## Ca5 Cu1 O6 (C2/m)
DFT-r2SCAN results
magnetic moment: 0.00 μB/atom

## N2 Np1 U1 (R-3m)
DFT-r2SCAN results
magnetic moment: 0.00 μB/atom

## Ac3 Li2 O9 Os1 (P-3m1)
DFT-r2SCAN results
magnetic moment: 0.07 μB/atom

## Ag3 Cl6 Gd1 (C2)
r²SCAN+rVV10 results
magnetic moment: 0.70 μB/atom

## Mn1 P1 Ta1 (P-62m)
DFT-r2SCAN results
magnetic moment: 0.24 μB/atom

## Cs1 Cu2 F5 (P2<sub>1</sub>/c)
r²SCAN+U results
magnetic moment: 0.00 μB/atom

## Al1 Co1 Fe1 Mn1 (F-43m)
DFT-r2SCAN results
magnetic moment: 0.74 μB/atom
experiment: saturation moment per atom = 0.775 μB (5 K, SQUID magnetometry)

## Sc2MnC2 (C2/m)
DFT-r2SCAN results
magnetic moment: 0.00 μB/atom

## Ba1 Cu4 O17 P4 Ti1 (P4/nmm)
DFT-r2SCAN results
magnetic moment: 0.00 μB/atom

## MnPd14Au (P4/mmm)
DFT-r2SCAN results
magnetic moment: 0.55 μB/atom

## F6 K2 Pu1 Tl1 (P2<sub>1</sub>/c)
r²SCAN+U results
magnetic moment: 0.50 μB/atom

## MnCu6Zn (C2/m)
DFT-r2SCAN results
magnetic moment: 0.00 μB/atom